First-principles data

BaMnSb2 (I4/mmm), +1.5% uniaxial strain along [110]
functional: PBEsol
volume per atom: 29.2 A^3/atom
lab value: unstrained BaMnSb2 (I4/mmm): volume 31.22 Å³/atom (diffraction)

CoNiSi4 (R-3m), -2.4% biaxial strain in the (11-20) plane
functional: GFN1-xTB (tight binding)
volume per atom: 13.9 A^3/atom

Cu4CdMgSn2S8 (P-42m)
functional: PBEsol
volume per atom: 20.5 A^3/atom

Ba2ZrTiO6 (P4/mmm), +1.5% uniaxial strain along [001]
functional: PET-OMat-S+D3(BJ) (machine-learned potential)
volume per atom: 14.0 A^3/atom